Q: What does PBEsol give for AgF3Na2 (Immm, No. 71)?
A: The ε(0) is 7.7.

Q: What does MACE-MPA-0 (machine-learned potential) give for In3As2 (P-3m1) (remark: doubtful: it relaxed to a cell whose proportions differ from the given one's by over 8%)?
A: The K0 is 31 GPa.

Task: estimate the PBEsol result for CScTeY (P-6m2, No. 187) (lattice parameters set to YScCSe values).
Answer: electronic density of states near the Fermi level (within about 0.2 eV) 0.204 states/eV per atom

Q: What does HSEsol give for IrB (P-6m2)?
A: The electronic density of states near the Fermi level (within about 0.2 eV) is 0.285 states/eV per atom, the average Fermi velocity is 5.719 10⁵ m/s and the energy difference ΔE with respect to the P4/nmm phase is 9.50 meV per atom.

Q: What does r2SCAN+D3(BJ) give for YLiSTe (R-3m)?
A: The lowest optical phonon frequency at Γ (imaginary shown as negative) is 60.62 cm-1, the relative permittivity εr (electronic contribution, averaged over directions) is 6.173, the polarization-averaged long-wavelength refractive index is 2.485 and the ne − no is -0.028.

Task: estimate the r2SCAN+D3(BJ)-ATM result for Lu2Si2O7 (lutetium pyrosilicate) (C2/m, No. 12).
Answer: cell volume per atom 12.5 Å³ per atom
Experimentally, it has a volume of 12.51 Å³/atom (293 K, diffraction).

Task: estimate the PBE0-1/3 result for ordered Cs0.5Rb0.5SbS0.5Te1.5 (P1, No. 1).
Answer: calculated band gap Eg 2.92 eV

Task: estimate the HSE06 result for Ga3IrLa (I4mm, No. 107).
Answer: E_f -0.77 eV per atom

Q: What does LDA give for ordered In0.25Al0.75P0.5Sb0.5 (Amm2, No. 38)?
A: The K0 is 67 GPa.

Q: What does rigid-ion Morse (force field) give for MgTiO3 (magnesium titanate) (Cmcm, No. 63)?
A: The lowest optical phonon frequency at Γ (imaginary shown as negative) is 55.77 cm-1.

Q: What does HSE06 give for TaTi2W3 (Cmmm, No. 65)?
A: The electronic density of states near the Fermi level (within about 0.2 eV) is 0.995 states/eV per atom, the isotropic shear modulus μ (Hill approximation) is 65.36 GPa, the Young's modulus (Voigt–Reuss–Hill average) is 178.7 GPa, the Poisson's ratio (Voigt–Reuss–Hill average) is 0.367, the longitudinal sound velocity vl (polycrystalline) is 4.684 km s⁻¹ and the transverse wave speed cT in a polycrystalline solid is 2.146 km s⁻¹.

Task: estimate the HSE06 result for 2H-CuAlO2 (P63/mmc) (+0.8% biaxial strain in the (10-10) plane).
Answer: c-axis lattice parameter 11.38 angstrom, ρ_calc 5.048 g/cm3, mean NN distance 1.883 angstrom, distance from oxygen to the closest atom in its first coordination shell 1.876 angstrom, distance from oxygen to the furthest atom in its first coordination sphere 1.919 angstrom and out-of-plane strain normal to (10-10) -0.416 %
As measured, unstrained CuAlO2 (P63/mmc) has a = 2.863, c = 11.314 Å. As measured, unstrained CuAlO2 (delafossite, R-3m) has a density of 5.06 g/cm³.